Calculated properties

Within DFT (r2SCAN), GaInPSb (P222₁) is found to have an average volume per atom of 27.2 Å^3/atom.
Within DFT (LDA), Pd4GeSi3 (Pm) (on the lattice of Ni4GeSi3) is found to have an average DOS within approximately ±0.2 eV of the Fermi level of 0.204 states/eV per atom.
Within PET-OMat-S (machine-learned potential), a 2D form of MoSSe is found to have an average two-dimensional elastic modulus E2D of 102.6 N/m.
Within DFT (LDA), Cu (Fm-3m) (+0.8% uniaxial strain along [111]) is found to have an average volume per atom of 11.0 Å^3/atom. Experiment gives unstrained Cu (Fm-3m) a volume of 11.49 Å³/atom (180 K, diffraction).
Within WC, Ga₆Y (Pm-3m) is found to have an average volume per atom of 29.0 Å^3/atom. Experimentally, Ga6Y (P4/nbm) has a volume of 19.07 Å³/atom (diffraction).
Within PET-OMat-S+D3(BJ) (machine-learned potential), Al₃PAsSb (Cm) is found to have an average volume per atom of 23.8 Å^3/atom.
Sn₅C₄Ge (R3m) (under 5 GPa) was studied in DFT-PBEsol, where its cell parameter a equals 3.571 Å, its cell parameter along the c axis equals 46.55 Å, its crystallographic density Dx equals 6.923 g/cm^3, its ⟨dNN⟩ equals 2.202 Å, its shortest Ge–neighbor distance in the first coordination shell equals 2.542 Å and its longest Ge bond length in the first coordination shell equals 2.601 Å.
Within HSE06@PBE, Si3N4 (P63/m) (at 15 GPa, started as P63) is found to have a calculated minimum direct band gap of 6.258 eV. Measurements on Si3N4 (Fd-3m) at ambient pressure find a band gap of 5.05 eV.
D023 Al₃Hf (biaxially strained by +1% in the (110) plane) was studied in PET-OMat-S (machine-learned potential), where its average volume per atom equals 17.4 Å^3/atom.
Within PBEsol+SOC, MnP-type NiSi (Pnma) is found to have an average DOS within approximately ±0.4 eV of the Fermi level of 0.291 states/eV per atom.
Within DFT-PBEsol, GaTiSb (Fdd2) is found to have an average DOS within approximately ±0.2 eV of the Fermi level of 0.387 states/eV per atom.
BeGeAs2 (R3m) was studied in DFT-PBE, where its crystallographic density Dx equals 4.717 g/cm^3, its ⟨dNN⟩ equals 2.324 Å, its cell parameter a equals 3.866 Å, its cell parameter along the c axis equals 18.89 Å and its average nearest-neighbor distance at the 4-coordinate Ge site equals 2.478 Å.
WO3 (Pm-3m) (+0.5% biaxial strain in the (001) plane) was studied in PET-OMAD-S (machine-learned potential), where its lowest zone-center optical phonon frequency (negative if imaginary) equals -220.4 1/cm.
WCrAgS₄ (P2/m) was studied in MACE-MPA-0 (machine-learned potential), where its average volume per atom equals 21.5 Å^3/atom.
AlGaIn₃As₅ (Cm) was studied in LAK, where its direction-averaged hole mass mh (harmonic mean) equals 0.128 m0.
CuSn5O6 (P4mm) was studied in PBE+D3(BJ), where its E_form equals -1.19 eV atom⁻¹.
GeHf₂O₆ (C222) (+2% biaxial (100) strain at constant perpendicular cell length) was studied in DFT (r2SCAN) (remark: doubtful), where its direction-averaged hole mass mh (harmonic mean) equals 2.801 m0.
NiPt₂Ru (P4/mmm) (uniaxial strain ∥ [110]: -3.6%) was studied in DFT-PBEsol, where its cell parameter a equals 3.711 Å, its cell parameter along the c axis equals 3.855 Å, its crystallographic density Dx equals 17.21 g/cm^3, its ⟨dNN⟩ equals 2.573 Å, its shortest Pt–neighbor distance in the first coordination shell equals 2.573 Å and its longest Pt bond length in the first coordination shell equals 2.675 Å.
Within DFT-PBE, Ti3Si3N8 (P-6) is found to have a static dielectric constant of 12.4.
Within DFT-PBEsol, WCeCa₂S₆ (P4/mmm) is found to have an average volume per atom of 24.3 Å^3/atom.
Within WC, tetrataenite (FeNi) (uniaxial strain ∥ [001]: +0.75%) is found to have a net magnetic moment μ of 1.62 Bohr magnetons per atom. Experimentally, unstrained Fe0.5Ni0.5 (alloy, Fm-3m) has a saturation moment per atom of 1.65 μB (magnetisation).
TiHf₂S₃Se₃ (P3m1) was studied in r2SCAN0, where its calculated minimum direct band gap equals 1.794 eV.
In2AsSb (P4mm) (started as Pmm2) was studied in PBE+rVV10L (remark: doubtful), where its average DOS within approximately ±0.4 eV of the Fermi level equals 0.360 states/eV per atom.
Within r2SCAN+SOC, a 2D form of In₂SnTe₄ (remark: doubtful: it includes the strain energy of another functional's geometry) is found to have an E_form of -0.33 eV atom⁻¹.
Within DFT-PBEsol, NaMnSb (P4/nmm) (+1% uniaxial strain along [110]) is found to have an average transverse strain of -0.258 %.
Ga₂InScO₆ (R3) (ordered R3 structure with 100% unlike-atom pairs) was studied in DFT-PBEsol, where its energy relative to the R3 ordering with 25% unlike pairs equals 2.442 meV atom⁻¹.
AlInO₃ (I4/mcm) was studied in DFT-PBE, where its E_form equals -2.10 eV atom⁻¹.
Within rSCAN, PtNi3Si4 (Cmc21) is found to have an average volume per atom of 12.7 Å^3/atom.
Within PET-MAD-S 1.6 (machine-learned potential), defect chalcopyrite In₂HgSe₄ (biaxially strained by +0.75% in the (001) plane) is found to have a lowest zone-center optical phonon frequency (negative if imaginary) of 40.84 1/cm.
Within PW91, AgTaO3 (Cmcm) is found to have an average volume per atom of 17.7 Å^3/atom. In experiments on AgTaO3 (R3c), the volume is 12.10 Å³/atom (diffraction).
Within EAM (force field), PbAu₂ (Fd-3m) (remark: without LO-TO splitting) is found to have a highest Γ-point phonon frequency of 128 1/cm.
cubic perovskite PbKBr₃ was studied in DFT (r2SCAN), where its direction-averaged hole mass mh (harmonic mean) equals 0.168 m0, its G_Hill equals 8.32 GPa, its Hill-averaged Young's modulus equals 22.11 GPa, its second-order elastic constant C11 equals 52.44 GPa and its second-order elastic constant C12 equals 6.20 GPa.